{"compound": "zinc-blende CdS", "space_group": "F-43m", "system": "-3% biaxial strain in the (001) plane", "method": "Stillinger-Weber (force field)", "E_strained − E_unstrained [meV/atom]": 17.73, "mean in-plane normal stress in the tension-positive convention [GPa]": -3.968}
{"compound": "Co3NiSiPb", "space_group": "P3m1", "system": "-1.5% [0001] uniaxial strain", "method": "PBEsol", "average lateral strain [%]": 0.375}
{"compound": "fcc Ir", "space_group": "Fm-3m", "method": "PBEsol", "D(E) averaged from about 0.2 eV below to about 0.2 eV above E_F [states/eV per atom]": 0.971, "mean Fermi velocity ⟨v_F⟩ [10⁵ m/s]": 7.490, "orientationally averaged unscreened plasma frequency [eV]": 10.40, "mean ρ_0 × λ over crystal directions [10⁻¹⁶ Ω m²]": 3.761, "lab value": "Ir (Fm-3m): product of resistivity and mean free path 3.8 10⁻¹⁶ Ω m² (film, 295 K, by Fuchs' model, Fuchs-Sondheimer fit of resistivity against thickness)"}
{"compound": "PbFCl-type LaOCl", "method": "PET-OMat-S+D3(BJ) (machine-learned potential)", "atomic volume [Å³ per atom]": 19.2, "lab value": "volume 19.46 Å³/atom (diffraction)"}
{"compound": "palladium platinum germanide (Pd5PtGe3)", "space_group": "Amm2", "system": "+3% (001) biaxial strain, out-of-plane dimension fixed", "method": "PBEsol", "D(E) averaged from about 0.2 eV below to about 0.2 eV above E_F [states/eV per atom]": 0.257, "E_strained − E_unstrained [meV/atom]": 29.03, "mean in-plane normal stress in the tension-positive convention [GPa]": 9.739}
{"compound": "NaTaS3", "space_group": "C2/m", "system": "at 2 GPa", "method": "r2SCAN", "density [g cm⁻³]": 4.670, "mean nearest-neighbour (NN) spacing [Å]": 2.499, "minimum distance from Ta to any other atom [Å]": 2.434}
{"compound": "cubic SrRuO3", "space_group": "Pm-3m", "system": "at 3 GPa", "method": "PW91", "remark": "not the ground state", "magnetic moment per atom [Bohr magnetons per atom]": 0.36, "lab value": "SrRuO3 (orthorhombic) at ambient pressure: saturation moment per atom 0.28 μB (low temperature)"}
{"compound": "R8 Si", "system": "biaxially strained by -1% in the (0001) plane", "method": "PBE", "remark": "without LO-TO splitting", "highest optical phonon frequency at Γ [cm⁻¹]": 482, "lab value": "unstrained Si (diamond, Fd-3m): highest zone-centre phonon 520.2 cm⁻¹ (single crystal, 298 K, Raman scattering)"}
{"compound": "Ag5InAsO6", "space_group": "P312", "system": "+1.5% biaxial strain in the (0001) plane", "method": "SevenNet-0 (machine-learned potential)", "atomic volume [Å³ per atom]": 14.2}
{"compound": "tungsten molybdenum nitride (WMoN2)", "space_group": "P3m1", "method": "PBEsol", "remark": "doubtful: it includes the strain energy of another functional's geometry", "ΔE_f [eV/atom]": -0.53}
{"compound": "Te2SO9", "space_group": "Cmmm", "system": "P = 16 GPa", "method": "r2SCAN", "D(E) averaged from about 0.4 eV below to about 0.4 eV above E_F [states/eV per atom]": 0.091}
{"compound": "ScYSi2O7", "space_group": "C2", "system": "biaxially strained by +1.2% in the (001) plane", "method": "r2SCAN", "atomic volume [Å³ per atom]": 12.3}
{"compound": "In2GaAlO6", "space_group": "R3", "method": "SevenNet-l3i5 (machine-learned potential)", "remark": "without LO-TO splitting", "highest optical phonon frequency at Γ [cm⁻¹]": 638}
{"compound": "SO6I2", "space_group": "C2/c", "system": "[010]–[100] shear strain: +0.75%", "method": "PET-OMat-S+D3(BJ) (machine-learned potential)", "E_strained − E_unstrained [meV/atom]": 0.120, "τ_shear [GPa]": 0.297}
{"compound": "MoWS2Se2", "space_group": "P-6m2", "method": "GLLB-SC", "remark": "doubtful", "hole eff. mass (directional harmonic avg.) [m_e]": 0.772}
{"compound": "α-WB", "system": "-4.5% strain along [001], no Poisson relaxation", "method": "r2SCAN", "D(E) averaged from about 0.2 eV below to about 0.2 eV above E_F [states/eV per atom]": 0.272, "E_strained − E_unstrained [meV/atom]": 47.03, "uniaxial stress (tension positive) [GPa]": -34.20}
{"compound": "Co2Ni intermetallic", "space_group": "Cm", "system": "+1% [001] uniaxial strain", "method": "EAM (force field)", "atomic volume [Å³ per atom]": 11.5}
{"compound": "cadmium zinc aluminum oxide (CdZnAl4O8)", "space_group": "F-43m", "method": "PBEsol", "isotropic shear modulus μ (Hill approximation) [GPa]": 81.90, "Young's modulus (Voigt–Reuss–Hill average) [GPa]": 215.4, "elastic stiffness coefficient c11 [GPa]": 262.1, "elastic stiffness coefficient c12 [GPa]": 160.2, "elastic stiffness coefficient c44 [GPa]": 112.7}
{"compound": "osmium silicide (Os2Si3)", "space_group": "P-4c2", "method": "PBE", "computed energy band gap [eV]": 0.71, "lab value": "Os2Si3 (Ru2Si3 type, orthorhombic, Pbcn): band gap 2.3 eV (300 K, direct)"}
{"compound": "ruthenium cobalt silicide (RuCo3Si4)", "space_group": "R3", "system": "-4.5% strain along [1-100], no Poisson relaxation", "method": "SevenNet-0 (machine-learned potential)", "E_strained − E_unstrained [meV/atom]": 23.82, "uniaxial stress (tension positive) [GPa]": -16.07}
{"compound": "B1 VC", "system": "P = 20 GPa", "method": "MS2", "D(E) averaged from about 0.2 eV below to about 0.2 eV above E_F [states/eV per atom]": 0.499, "mean Fermi velocity ⟨v_F⟩ [10⁵ m/s]": 5.162}
{"compound": "21R-SiC", "system": "-0.75% [0001] uniaxial strain", "method": "non-SCC DFTB (tight binding)", "atomic volume [Å³ per atom]": 10.5, "lab value": "unstrained SiC (P3m1): volume 10.33 Å³/atom (diffraction)"}
{"compound": "fluorite-type SrCl2", "method": "SevenNet-l3i5 (machine-learned potential)", "ΔE_f [eV/atom]": -2.53, "lab value": "formation enthalpy -828 kJ/mol (standard enthalpy, from Born-Haber cycle data)"}
{"compound": "zirconium cobalt germanide (ZrCo6Ge6)", "space_group": "P6/mmm", "system": "biaxially strained by +1.6% in the (11-20) plane", "method": "PET-OMAD-S (machine-learned potential)", "E_strained − E_unstrained [meV/atom]": 7.511, "mean in-plane normal stress in the tension-positive convention [GPa]": 5.782}
{"compound": "Cd4TeSe3", "space_group": "P-43m", "method": "PBEsol", "remark": "doubtful", "atomic volume [Å³ per atom]": 29.7}
{"compound": "rock-salt PbSe", "space_group": "Fm-3m", "system": "biaxially strained by -1% in the (111) plane", "method": "PET-OMAD-S (machine-learned potential)", "remark": "without LO-TO splitting", "highest optical phonon frequency at Γ [cm⁻¹]": 56, "lab value": "unstrained PbSe (NaCl type, Fm-3m): zone-centre TO phonon 44 cm⁻¹ (77 K)"}
{"compound": "indium gallium antimonide (In2GaSb3)", "space_group": "C222_1", "method": "rSCAN", "remark": "doubtful: it includes the strain energy of another functional's geometry", "ΔE_f [eV/atom]": -0.23}
{"compound": "cubic SrVO3", "space_group": "Pm-3m", "system": "+2.4% biaxial strain in the (110) plane, other dimensions held", "method": "PBEsol", "mean nearest-neighbour (NN) spacing [Å]": 2.089, "d_min(O–first shell) [Å]": 1.931, "maximum first-shell O–neighbour separation r_max [Å]": 1.953}
{"compound": "cesium aluminum gallium sulfide (Cs2AlGaS4)", "space_group": "C2", "system": "biaxially strained by +2.4% in the (001) plane", "method": "HSE06@PBE", "computed smallest direct gap [eV]": 4.206}
{"compound": "In2SeS", "space_group": "P-3m1", "method": "PBE+D3(BJ)", "lattice parameter a [Å]": 3.958, "unit-cell edge length c [Å]": 16.45, "density [g cm⁻³]": 5.071, "mean nearest-neighbour (NN) spacing [Å]": 2.597}
{"compound": "palladium platinum nickel silicide (PdPtNi2Si4)", "space_group": "Pm", "system": "+3% [010] uniaxial strain", "method": "r2SCAN", "lattice parameter a [Å]": 5.324, "b [Å]": 3.545, "unit-cell edge length c [Å]": 5.768, "density [g cm⁻³]": 8.102, "mean nearest-neighbour (NN) spacing [Å]": 2.348, "d_min(Si–first shell) [Å]": 2.338}
{"compound": "indium gallium aluminum nitride (In3Ga2AlN6)", "space_group": "P3m1", "method": "PET-MAD-S 1.6 (machine-learned potential)", "atomic volume [Å³ per atom]": 13.3}